Simulation summary

According to r2SCAN, Ti₃WHfC₅ [R3m] (external pressure of 4 GPa) has a volume of 10.5 Å³ per atom.
According to HSE06, Li2ZnTi3O8 [P213] has a computed band gap of 4.94 eV.
According to PET-OMAD-S (machine-learned potential), Zr₃Te [I4̄] has an elastic constant C44 of 46.16 GPa, a Poisson's ratio (Hill average) of 0.302, a longitudinal speed of sound in a polycrystal of 4.853 km/s, a transverse speed of sound in a polycrystal of 2.584 km/s and an elastic Debye temperature of 305.8 K.
According to LDA, MgRuCo2C [P4/mmm] (+1.5% biaxial strain in the (001) plane) (remark: doubtful) has a volume of 11.2 Å³ per atom.
According to r2SCAN, Al₄CuPtCa₂ [Amm2] (lattice parameters set to Ba₂PtCuAl₄ values) has an elastic Debye temperature of 254.7 K.
According to PET-OMat-S (machine-learned potential), MoV₄Ti [F4̄3m] has a longitudinal speed of sound in a polycrystal of 5.890 km/s, a transverse speed of sound in a polycrystal of 2.560 km/s and an elastic Debye temperature of 352.6 K.
According to PBEsol, Sn4Zn2S3Se3 [C2/m] has a formation energy of -0.41 eV per atom.
According to r2SCAN, Au3Al5 [Pmmm] has a computed band gap of 0.00 eV.
According to MACE-MPA-0 (machine-learned potential), Ni₂La₃N₃P₂ [I4/mmm] has a bulk modulus of 117 GPa.
According to WC, Co₃GeSi [Cmcm] (-0.8% equibiaxial strain in (001)) has a magnetic moment of 0.24 μB per atom.
According to r2SCAN, InAl3N2As2 [Cm] (at 3 GPa) has a lattice constant a of 12.62 Å, a lattice constant b of 3.706 Å, a lattice constant c of 6.221 Å, a density of 4.695 g/cm³ and a mean distance to the nearest neighbour of 2.052 Å.
At the PET-OMAD-S (machine-learned potential) level, MoNb [Imm2] shows a bulk modulus of 201 GPa.
At the vdW-DF2 level, Ga₄CoSc₅ [P4/mmm] (remark: doubtful: it includes the strain energy of another functional's geometry) shows a formation energy of -0.42 eV per atom.
According to PBEsol, Al₂In₂AsSb₃ [Fmm2] has a computed smallest direct gap of 0.394 eV.
At the PET-MAD-S 1.6 (machine-learned potential) level, AlRhRuTi [F4̄3m] (+2.4% equibiaxial strain in (110)) shows a volume of 14.4 Å³ per atom.
According to MS-B86bl, Pt₄Co₅ [I4/mmm] (remark: doubtful: it includes the strain energy of another functional's geometry) has a formation energy of -0.13 eV per atom.
At the PBEsol level, Pr₅P₄S [Immm] shows a formation energy of -1.63 eV per atom.
At the PBEsol level, Hg₂Mn₂SeTe₃ [P3m1] shows a density of states within about 0.2 eV of the Fermi level of 0.226 states/eV per atom, a spin polarisation near the Fermi level of -57.82 % and a largest spin moment on one atom of 4.155 μB.
According to r²SCAN+D3(BJ), Nb₂CSe₂ [R3̄m] (+1% equibiaxial strain in (0001)) has a strain normal to the (0001) plane of -0.710 %.
At the PBEsol level, Al₄Rh₄Ir₄CdMg₃ [P4̄3m] shows a volume of 14.0 Å³ per atom.
According to r2SCAN, RhCo₂Fe [I4/mmm] has a density of states within about 0.2 eV of the Fermi level of 0.690 states/eV per atom, a mean Fermi velocity of 4.192 10⁵ m/s, a spin polarisation near the Fermi level of -62.59 % and a largest spin moment on one atom of 3.133 μB.
At the WC level, Au2AgSn [P4/mmm] shows a density of states within about 0.2 eV of the Fermi level of 0.275 states/eV per atom and a mean Fermi velocity of 10.14 10⁵ m/s.
At the HISS level, Cu3CS4 [I-42m] (+1% uniaxial strain along [001]) shows a computed band gap of 0.00 eV.
At the WC level, AuMgBa₆ [I4/mmm] (remark: doubtful: it includes the strain energy of another functional's geometry) shows a formation energy of -0.14 eV per atom.
At the PET-MAD-S 1.6 (machine-learned potential) level, TiZnH₆ [R3̄m] shows a volume of 6.3 Å³ per atom.
According to HSE06, LaV2O6 [C2/m] (+3% biaxial strain in the (010) plane, other dimensions held) has a computed band gap of 0.00 eV.
According to PBEsol+DMFT, NbO2 [Pa-3] has a computed band gap of 0.00 eV. As measured, NbO2 (I41/a) has a band gap of 0.88 eV.
At the PBEsol level, La2MnO4 [I4/mmm] shows a volume of 13.2 Å³ per atom.
According to r²SCAN+D3(BJ), AgSbS₁₆F₆ [C2/c] (external pressure of 0.5 GPa) has a lattice constant a of 17.05 Å, a lattice constant b of 7.745 Å, a lattice constant c of 15.40 Å, a density of 2.864 g/cm³, a mean distance to the nearest neighbour of 2.031 Å and a shortest distance from Sb to its first shell of neighbours of 1.891 Å. Experiment gives AgSbS16F6 (C2/c) a = 17.535, b = 7.846, c = 15.675 Å (single crystal, single-crystal X-ray diffraction, on the paper's own axes).
At the optB88-vdW+U level, C14H22CuN4 [P-1] (at 1 GPa) shows a largest spin moment on one atom of 0.584 μB.
At the r²SCAN+D3(BJ) level, C₂₂H₂₄S₂ [P1̄] (external pressure of 3 GPa) shows an electron effective mass of 4.11 electron masses.
At the LDA level, C6HF5O [Cc] (-2% uniaxial strain along [100]) (remark: doubtful) shows a hole mass (harmonic mean over directions) of 6.045 m_e.